Computed values

Crystal; Symmetry; Functional; Remark; Result; measured
NaAlSe2; I-42d; r²SCAN; -; computed least direct gap 3.36 eV; -
KMnHO; I212121; r²SCAN+rVV10; -; magnetic moment 0.00 μB per atom; -
AlSb₂S₄Br; C2/m, #12; r²SCAN+D4; -; formation energy -0.66 eV per atom; -
Na₅Hg₃; I4/mcm, #140; GGA-PBE; -; "density 5.05 g/cm³; energy above competing phases 9 meV/atom; cohesive energy 0.95 eV/atom; states at Fermi level 0.47 per eV per atom"; -
LiSrVO₄; Cc, #9; r²SCAN+rVV10; -; "lowest optical vibration at Γ 95 cm⁻¹; highest vibration at Γ, with the longitudinal shift 924 cm⁻¹"; -
Rb₄BiBr₃; P2₁/m, #11; HSE06+D3; -; "density 4.08 g/cm³; energy above competing phases 39 meV/atom"; -
Zr2IBr3; Pmn21; r²SCAN+rVV10; -; volume 27.5 Å³ per atom; -
LaCuO₃; Imma, #74; a study of an altermagnet's splitting in HSE06 (with r²SCAN's k-mesh correction); from a coarse k-mesh; mean altermagnetic splitting in HSE06 0.033 eV; -
Y2Te3; P-4m2; r²SCAN; -; "density 5.87 g/cm³; energy above competing phases 65 meV/atom; cohesive energy 4.64 eV/atom"; -
V₂BeP; Pmn2₁, #31; r²SCAN; -; "shear modulus 142 GPa; Young's modulus 346 GPa"; -
Lu4Sc2Ru2Al; Immm; r²SCAN; -; magnetic moment 0.00 μB per atom; -
Sr₂GeTcO₆; P4/mmm, #123; r²SCAN linear response, Monte Carlo; -; Néel temperature by linear response 584 K; -
PbSb2O6-type CaSb2O6; P-31m; HSE; -; computed band gap 4.78 eV; band gap 3.6 eV (layered structure)
HgO; P3221; r²SCAN+rVV10; -; formation energy -0.45 eV per atom; formation enthalpy -90.5 kJ/mol, or -0.469 eV/atom (yellow, hexagonal)
Lu₂AuO₂Br₃; P1̄, #2; r²SCAN; -; magnetic moment 0.00 μB per atom; -
CoZn₃; Pm3̄m, #221; r²SCAN; -; volume 12.7 Å³ per atom; -
NaCaGaN₂; Ima2, #46; r²SCAN+rVV10; -; formation energy -0.61 eV per atom; -
Cs₂PbMgBr₆; Fm3̄m, #225; r²SCAN+rVV10; -; magnetic moment 0.00 μB per atom; -
KPdCrF₆; R3, #146; r²SCAN+U; -; magnetic moment 0.56 μB per atom; -
ScUS₃; Cmcm, #63; GGA-PBE; -; volume 20.8 Å³ per atom; -
Sn₂P₂S₆; C2/c, #15; r²SCAN+rVV10; -; volume 24.9 Å³ per atom; Sn2P2S6 (P21/c): volume 22.66 Å³/atom (diffraction)
ScBe₄C₂N; P3̄m1, #164; r²SCAN; -; volume 8.4 Å³ per atom; -
half-Heusler LiZnN; -; HSE; -; volume 9.6 Å³ per atom; volume 9.67 Å³/atom (diffraction)
LuPaPt2; Fm-3m; r²SCAN; -; volume 21.0 Å³ per atom; -
Na₂BaF₄; Pnma, #62; r²SCAN; -; "density 4.08 g/cm³; energy above competing phases 83 meV/atom; cohesive energy 4.50 eV/atom"; -
BiO2; C2/c; r²SCAN; -; formation energy -1.10 eV per atom; -
Pb₂VO₃F₂; I4mm, #107; r²SCAN+rVV10; -; formation energy -2.25 eV per atom; -
Ni3In2S2; R-3m; r²SCAN; -; magnetic moment 0.00 μB per atom; -
P₂S₂I₄; C2/m, #12; r²SCAN+D4; -; formation energy -0.10 eV per atom; -
Ca₃La₃Lu₃Ir; P6₃/mmc, #194; r²SCAN; -; magnetic moment 0.00 μB per atom; -
RbSbAs; C2/m, #12; r²SCAN+rVV10; -; computed band gap 0.32 eV; -
NaLuSi₂O₆; C2/c, #15; r²SCAN; -; magnetic moment 0.00 μB per atom; -